formula & space group & case & experiment & method & remark & volume [Å³ per atom] \\
\hline
Ge$_2$Si$_2$C & Imm2 & at a pressure of 4 GPa & - & r2SCAN meta-GGA & - & 16.4 \\
Sb$_2$O$_5$ & Pbam & - & Sb2O5 (C2/c): volume 11.37 Å³/atom (diffraction) & TM & - & 12.3 \\
Zr$_5$Se$_8$Te$_2$ & P3m1 & - & - & rev-vdW-DF2 & - & 26.1 \\
Be$_2$KF$_5$ & C2 & uniaxially strained by -1% along [001] & - & r2SCAN meta-GGA & - & 12.8 \\
PdCsC$_2$N$_2$Br & I4/mmm & at a pressure of 8 GPa & - & PET-OMAD-S (machine-learned potential) & - & 19.3 \\
HgCu5 & P-62m & - & - & TM & - & 12.8 \\
Zn$_{10}$Au$_3$NiMg$_2$ & Cm & - & - & DFT (PBEsol) & - & 15.2 \\
SnGaInZnN$_4$ & Pm & - & - & DFT (PBEsol) & - & 13.4 \\
Ru$_2$Zr$_2$La & I4/mmm & - & - & PET-OMat-S (machine-learned potential) & - & 22.7 \\
Ga$_7$Ti & Fm-3m & (001)-plane biaxial strain: -0.5% & - & HSEsol & - & 16.2 \\
MoLiNa$_2$O$_3$F$_3$ & R3 & - & - & DFT (PBEsol) & - & 12.3 \\
GaScY$_2$N$_4$ & Fmmm & - & - & HSE06 hybrid DFT & - & 12.5 \\
AlGaSe$_3$ & Cmc2$_1$ & uniaxially strained by +1% along [001] & - & r²SCAN+D3(BJ) & - & 23.4 \\
C$_{22}$H$_8$S$_6$ & P-1 & - & volume 12.17 Å³/atom (298 K, diffraction) & r²SCAN+D3(BJ) & - & 11.9 \\
Ga$_3$Co$_6$Fe & P2$_1$/m & uniaxially strained by +3% along [100] & - & DFT (PBEsol) & - & 11.3 \\
In$_3$YGe$_4$O$_{14}$ & R-3m & - & - & DFT (PBEsol) & - & 10.7 \\
Sn$_3$Ge$_2$Si & P3m1 & (0001)-plane biaxial strain: -0.75% & - & r2SCAN meta-GGA & - & 28.1 \\
CuFeSr$_2$O$_4$ & C2/m & at a pressure of 4.5 GPa & - & HSE06 hybrid DFT & - & 14.3 \\
VNa$_3$SSe$_3$ & R3m & - & - & r2SCAN meta-GGA & - & 42.6 \\
MnPdCoFe$_3$ & P3m1 & at a pressure of 10 GPa & - & HSE06 hybrid DFT & - & 12.6 \\
ZnLi$_3$ & Fm-3m & - & - & DFT (PBEsol) & - & 15.9 \\
Al$_7$Ru$_2$Pt$_5$ & Cmmm & - & - & BEEF-vdW & - & 14.4 \\
NiLaCd$_2$ & Cmcm & - & - & r2SCAN meta-GGA & - & 21.6 \\
Co$_5$Cu & Cmmm & (100)-plane biaxial strain: +2.25% & - & DFT (PBEsol) & - & 10.7 \\
CoFeNi$_2$ & I-4m2 & - & - & DFT (PBEsol) & - & 10.6 \\
orthorhombic Al$_6$Mn & - & uniaxially strained by -0.75% along [001] & - & PET-OMAD-S (machine-learned potential) & - & 14.9 \\
Pt8Sn & I4/mmm & +1.6% biaxial strain in the (110) plane & - & PET-OMat-S (machine-learned potential) & - & 16.1 \\
FeIr3 & P63/mmc & - & - & DFT (PBEsol) & not the ground state & 13.4 \\
Sn$_2$GeSi & R-3m & (11-20)-plane biaxial strain: +2.4% & - & GFN1-xTB (tight binding) & - & 28.3 \\
VNi$_2$Si & Pmc2$_1$ & - & - & MACE-MPA-0 (machine-learned potential) & doubtful: it relaxed to a cell whose proportions differ from the given one's by over 8% & 11.5 \\
Sr4ZnCdSi4O2S12 & P-4 & +2% uniaxial strain along [100] & - & DFT (PBEsol) & - & 22.5 \\
wurtzite HgSe & - & - & HgSe (F-43m): volume 27.98 Å³/atom (diffraction) & optB88-vdW & - & 31.2 \\